When YTaO4 (yttrium tantalum oxide) in #4 is calculated with SCAN (remark: doubtful: it includes the strain energy of another functional's geometry), the ΔEf is -3.5 eV/atom. Experimentally, YTaO4 (M' monoclinic, P2/c) has a formation enthalpy of -2067 kJ/mol (powder, 298 K, oxide melt solution calorimetry with literature oxide enthalpies).

We ran DFT-PBE on Mg2SbBr in #166 and found that its cell volume per atom is 27 Å3/atom.

We ran EAM (force field) on WCuAl4 in Cmme (remark: doubtful: it relaxed to a cell whose proportions differ from the given one's by over 8%) and found that its polycrystalline shear modulus in the Voigt-Reuss-Hill approximation is 13.19 GPa, its Young's modulus (Voigt–Reuss–Hill average) is 37.57 GPa, its Poisson's ratio (Voigt–Reuss–Hill average) is 0.425, its polycrystalline P-wave velocity is 4.284 km s⁻¹, its transverse elastic wave velocity in the polycrystal is 1.550 km s⁻¹ and its θD^el is 200.3 K.

We ran SCAN on the Cu-Zr compound CuZr in #166 and found that its theoretical electronic band gap is 0.0 eV.

When MgCd4Se2Te3 in I-4m2 is calculated with DFT-HSE06, the theoretical direct gap Eg,dir is 1.655 eV.

We ran DFT-PBE on YGaAlN3 (yttrium gallium aluminum nitride) in #8 (uniaxial [001] strain of +1.5%, laterally clamped) and found that its theoretical electronic band gap is 2.5 eV.

When Sc2CuO3S in P-6m2 is calculated with DFT-PBE (remark: doubtful: it includes the strain energy of another functional's geometry), the ΔEf is -2.1 eV/atom.

When VMoSSe3 in P3m1 is calculated with DFT (LDA), the density of states within about 0.2 eV of the Fermi energy is 0.478 states/eV per atom, the spin polarisation in the vicinity of the Fermi level is -8.50 % and the maximum site-projected spin moment is 0.378 Bohr magnetons.

We ran DFT-r2SCAN on GeSn2 in #164 (P = 4.5 GPa) and found that its cell volume per atom is 29 Å3/atom.

When Mg7Li in P-6m2 (-1% biaxial strain in the (0001) plane) is calculated with MEAM (force field), the strain energy is 0.981 meV per atom and the mean in-plane normal stress in the tension-positive convention is -0.707 GPa.

When Na2Co3TaO8 (sodium cobalt tantalum oxide) in #1 is calculated with PBE+U, the cell volume per atom is 12 Å3/atom.

We ran PET-MAD-S 1.6 (machine-learned potential) on GaIn2PAs2 in #119 and found that its elastic stiffness c44 is 41.71 GPa.

We ran HSEsol on HfZrTi2S8 (hafnium zirconium titanium sulfide) in #156 (remark: doubtful: the step to a band edge, which was taken from another method's bands, may not hold here) and found that its theoretical electronic band gap is 0.7 eV.

When Sr2CaF6 (strontium calcium fluoride) in #71 (P = 10 GPa) is calculated with DFT-PBEsol, the lowest zone-center optical phonon frequency (negative if imaginary) is 119.8 cm⁻¹ and the direction-averaged optical dielectric constant is 2.382.

When HfZrNb2Si8 (hafnium zirconium niobium silicide) in #44 is calculated with DFT-PBEsol, the ΔEf is -0.6 eV/atom.

We ran vdW-DF-cx on wurtzite CdS and found that its lowest zone-center optical phonon frequency (negative if imaginary) is 24.63 cm⁻¹.

When TiMoGe2 in P-6m2 is calculated with optB88-vdW, the cell volume per atom is 16 Å3/atom.

When Ba2NI in R-3m is calculated with HSE06@PBE, the theoretical direct gap Eg,dir is 2.024 eV.

When a sheet of Sb2Te3 is calculated with DFT-HSE06, the theoretical electronic band gap is 1.1 eV.

When Zn3SSe2 in I-4m2 (-3% uniaxial strain along [001]) is calculated with DFT-r2SCAN, the cell volume per atom is 21 Å3/atom.

When WMoGeSi3 in Amm2 is calculated with SCAN (remark: doubtful: it includes the strain energy of another functional's geometry), the ΔEf is -0.3 eV/atom.

We ran DFT-PBE on a two-dimensional structure of TiZr2S6 (titanium zirconium sulfide) (in-plane uniaxial ε = +1.2%, ⊥ shortest lattice translation) and found that its theoretical direct gap Eg,dir is 0.666 eV.

When Ca2TiMnO6 (calcium titanium manganese oxide) in #123 is calculated with DFT-PBE (remark: not the ground state; doubtful), the density of states within about 0.2 eV of the Fermi energy is 0.072 states/eV per atom and the spin polarisation in the vicinity of the Fermi level is 73.50 %.

We ran PET-OMat-S (machine-learned potential) on ordered Cd0.875Zn0.125S in #156 and found that its cell volume per atom is 25 Å3/atom.

When ScAu2FeO4 (scandium gold iron oxide) in #12 is calculated with DFT-PBEsol, the magnetic moment is 0.0 μB/atom.

We ran AM05 on HfPtSi (hafnium platinum silicide) in #62 (biaxially strained by +1.5% in the (001) plane) and found that its cell volume per atom is 16 Å3/atom. When unstrained HfPtSi (Pnma) is measured, the volume is 15.91 Å³/atom (diffraction).

When ordered Si0.5Ge0.5 in #11 (biaxially strained by +1% in the (001) plane) is calculated with DFT-PBE, the hole effective mass (harmonic mean over directions) is 0.123 m_0, the strain energy is 2.297 meV per atom and the mean in-plane normal stress in the tension-positive convention is 1.702 GPa.

We ran PBE+D3(BJ) on AgGaOSe in Pmm2 (at 2 GPa) and found that its cell volume per atom is 18 Å3/atom.

We ran optB88-vdW on FePS3 in #12 (+2.4% biaxial strain in (001), no Poisson relaxation) (remark: not the ground state) and found that its theoretical electronic band gap is 0.2 eV.

When FeNiO2 in P4/mmm is calculated with DFT (LDA), the maximum site-projected spin moment is 3.739 Bohr magnetons.

When BiOBr in #129 (same cell size and shape as BiOCl) is calculated with r²SCAN+D3(BJ) (remark: doubtful), the hole effective mass (harmonic mean over directions) is 0.954 m_0.

We ran optB88-vdW on AlNbO4 (aluminum niobium oxide) in #115 (remark: doubtful) and found that its electron band mass is 0.74 m_0.